GGA-PBEsol gives TiNbO4 (space group Pca21) (under biaxial strain of -1.2% in the (100) plane) (remark: doubtful) a density of states within about 0.4 eV of the Fermi energy of 0.523 states/eV per atom and a spin polarization P close to the Fermi level of 33.90 %.
GGA-PBE predicts that Ca2MnGe3 (space group Pnnm) has an E_f of -0.4 eV per atom.
DFT-LDA predicts that a two-dimensional (2D) nanosheet of Bi3InSe3Te3 has a calculated E_gap of 0.6 eV.
r²SCAN gives CoNiC2 (space group P4/mmm) (remark: doubtful: it includes the strain energy of another functional's geometry) an E_f of 1.4 eV per atom.
CHGNet 0.3.0 (machine-learned potential) predicts that rutile MgF2 (space group P42/mnm) (-0.8% biaxial strain in the (001) plane) has a volume of 11 Å³/atom. When unstrained MgF2 (P42/mnm) is measured, the volume is 10.73 Å³/atom (diffraction).
GGA-PBE predicts that LaSnAlTiO6 (space group F-43m) (-1% uniaxial deformation along [111]) (remark: doubtful: the cell's symmetry or starting geometry may have kept it from a lower structure) has a m_e* of 1.45 m₀.
GGA-PBEsol predicts that YIn3N4 (space group Pmmm) has a volume of 13 Å³/atom.
AM05 predicts that Ca3BeF8 (space group Cmmm) (remark: doubtful; without LO-TO splitting) has a highest Γ-point phonon frequency of 472 1/cm.
DFT-LDA predicts that Ga3AlP2As2 (space group Pm) (under biaxial strain of +1.6% in the (001) plane) has an energy relative to the unstrained structure of 5.743 meV atom⁻¹ and a direction-averaged in-plane stress σ_ip (positive for tension) of 2.698 GPa.
PET-MAD-S 1.6 (machine-learned potential) gives HfZrN2 (space group P-6m2) a G_VRH of 172.8 GPa, a polycrystalline Young's modulus (Hill) of 412.4 GPa, a stiffness matrix element C11 of 463.9 GPa, a stiffness matrix element C12 of 87.05 GPa, a stiffness matrix element C13 of 101.0 GPa and a stiffness matrix element C33 of 517.4 GPa.
SCAN predicts that PtNi3GeSi3 (space group Pm) has a density of states within about 0.2 eV of the Fermi energy of 0.278 states/eV per atom.
rigid-ion Morse (force field) gives Mn2CoO3 (space group Immm) (under biaxial strain of -0.8% in the (001) plane) an energy relative to the unstrained structure of 1.159 meV atom⁻¹ and a direction-averaged in-plane stress σ_ip (positive for tension) of -2.242 GPa.
r2SCAN+D3(BJ)+SOC predicts that Sn3N4 (space group I-43d) has an E_f of 0.2 eV per atom.
EAM (force field) predicts that PtAgCu2 (space group R-3m) (-0.8% uniaxial deformation along [0001]) has a volume of 14 Å³/atom.
SevenNet-0+D3(BJ) (machine-learned potential) predicts that Sc2Cd3SnO8 (space group Cm) (+3% uniaxial deformation along [001]) has a volume of 14 Å³/atom.
r²SCAN gives CdTe (cadmium telluride) a lattice constant a of 6.558 Å, a crystal density of 5.652 g/cm^3, an average distance from each atom to its closest neighbor of 2.840 Å, a minimum first-shell distance around Te of 2.840 Å and a maximum first-shell bond length around tellurium of 2.840 Å. Experiment gives it a = 6.48 Å (β, cubic) and a density of 5.854 g/cm³ (zincblende).
GGA-PBEsol gives La2O3 (lanthanum oxide) (space group P-3m1) (with the lattice vectors of Y2O3) a B_0 of 254 GPa. Experimentally, unstrained La2O3 (A-type hexagonal, P-3m1) has a bulk modulus of 113 GPa.
TASK predicts that ZnGeN2 (space group R3m) (+1.6% biaxial strain in the (0001) plane) has a calculated E_gap of 0.0 eV. In the lab, unstrained ZnGeN2 (Pna21) shows a band gap of 3.2 eV (powder, diffuse reflectance at room temperature).
HSE gives 4H-germanium carbide a calculated E_gap of 3.1 eV.
PET-MAD-S 1.6 (machine-learned potential) gives Y2Sc5N7 (space group R-3m) a G_VRH of 147.3 GPa, a polycrystalline Young's modulus (Hill) of 344.9 GPa, a stiffness matrix element C11 of 364.4 GPa, a stiffness matrix element C12 of 79.55 GPa, a stiffness matrix element C13 of 73.98 GPa and a stiffness matrix element C33 of 387.8 GPa.
TPSS gives ordered Al0.5Ga1.5O3 (space group Cm) a m_e* of 0.27 m₀.
DFT-LDA predicts that Cr2Te3 (chromium(III) telluride) (space group R-3) has a magnetization M of 0.0 μ_B/atom. Experimentally, CrTe1.5 (alloy, P-31c) has a saturation moment per atom of 0.72 μB (5 K, magnetisation isotherm).
DFT-LDA predicts that a two-dimensional (2D) nanosheet of TiSnTaS6 has an E_f of -0.9 eV per atom.
r²SCAN gives rock-salt magnesium selenide (-0.75% uniaxial deformation along [110]) a lowest zone-center optical phonon frequency (negative if imaginary) of 177.9 1/cm, an average electronic part of the relative permittivity of 5.757 and a n_avg (long-wavelength limit, mean over directions) of 2.399. In experiments on unstrained MgSe (rock salt, Fm-3m), the refractive index is 2.44 (at 589 nm). In experiments on unstrained MgSe (rock-salt, Fm-3m), the electronic permittivity is 5.95.
PET-OMat-S+D3(BJ) (machine-learned potential) gives GeSiO4 (space group Cmmm) (+1% biaxial strain in the (001) plane) an energy relative to the unstrained structure of 2.202 meV atom⁻¹ and a direction-averaged in-plane stress σ_ip (positive for tension) of 3.926 GPa.
GGA-PBE predicts that rhombohedral lanthanum aluminate (space group R-3c) (+2.25% uniaxial deformation along [11-20]) (remark: doubtful) has a directionally averaged hole effective mass (harmonic mean) of 1.058 m₀.
HSE06@PBE predicts that GeSi2N4 (space group Cc) has a calculated minimum direct band gap of 4.857 eV.
GGA-PBEsol gives Sc2PbSnO6 (space group R3) a θ_D from elastic constants of 427.6 K.
GGA-PBEsol predicts that Zn2GaAl3O8 (space group R-3m) (remark: doubtful) has a directionally averaged hole effective mass (harmonic mean) of 0.849 m₀.
GGA-PBEsol gives a two-dimensional (2D) nanosheet of Hf2Zr2Se4Te3S (uniaxial strain of +2% parallel to the shortest primitive vector, no Poisson relaxation) an average distance from each atom to its closest neighbor of 2.665 Å, a vertical height h between the lowest and highest atoms of 3.403 Å, a minimum first-shell distance around Hf of 2.518 Å and a maximum first-shell bond length around hafnium of 2.909 Å.
GGA-PBE predicts that ZrNb5N6 (space group R32) (+4.5% biaxial strain in the (10-10) plane) (remark: doubtful: the average over energy may be far from the value at the Fermi level itself, and can even change the other way) has a density of states within about 0.4 eV of the Fermi energy of 0.298 states/eV per atom.
GGA-PBE predicts that Cd2ZnSe3 (space group I-4m2) has a G_VRH of 17.82 GPa, a polycrystalline Young's modulus (Hill) of 47.62 GPa, a stiffness matrix element C11 of 77.31 GPa, a stiffness matrix element C12 of 26.14 GPa and a stiffness matrix element C13 of 41.33 GPa.